{"compound": "MgLaCu2", "space_group": "Fm-3m", "system": "biaxial ε_∥ = +1.2%, (111) plane", "method": "HSE12s", "density of states N(E) averaged over approximately E_F ± 0.2 eV [states/eV per atom]": 0.782, "mean carrier speed at the Fermi energy [10⁵ m/s]": 4.317, "mean in-plane stress (negative in compression) [GPa]": 0.359}
{"compound": "BeCdGe2P4", "space_group": "I-4", "method": "DFT (PBEsol)", "remark": "doubtful", "static dielectric constant κ": 13.7}
{"compound": "HfAuSn", "space_group": "F-43m", "method": "DFT (PBEsol)", "remark": "without LO-TO splitting", "highest Γ-point phonon frequency [cm^-1]": 148}
{"compound": "ordered Ba0.5Sr0.5I0.5Cl1.5", "space_group": "R3m", "method": "hybrid DFT (HSE06)", "CBM effective mass [m₀]": 0.37}
{"compound": "MnGa4", "space_group": "Pnnm", "expt.": "MnGa4 (cubic PtHg4 type, Im-3m): ordered moment = 0.8 μB (for Mn, 1.5 K, neutron powder diffraction)", "method": "rVV10", "remark": "not the ground state", "density of states N(E) averaged over approximately E_F ± 0.2 eV [states/eV per atom]": 0.454, "spin polarization ratio near the Fermi energy [%]": -1.37, "maximum local spin moment [μ_B]": 3.096}
{"compound": "MgAl2Se4", "space_group": "I-42m", "method": "DFT (r2SCAN)", "remark": "without LO-TO splitting", "highest Γ-point phonon frequency [cm^-1]": 418}
{"compound": "MoPtNi2", "space_group": "I-4m2", "method": "r2SCAN+rVV10", "density of states N(E) averaged over approximately E_F ± 0.2 eV [states/eV per atom]": 0.740, "mean carrier speed at the Fermi energy [10⁵ m/s]": 3.236, "intraband plasma frequency ω_p (isotropic average) [eV]": 4.283, "Drude ħω_p (ab-plane component) [eV]": 4.906, "ω_p ∥ c [eV]": 2.625, "bulk resistivity × MFP, directional mean [10⁻¹⁶ Ω m²]": 9.944}
{"compound": "Ca3FeCu2O6", "space_group": "C2/m", "method": "AM05", "calculated band gap [eV]": 0.00}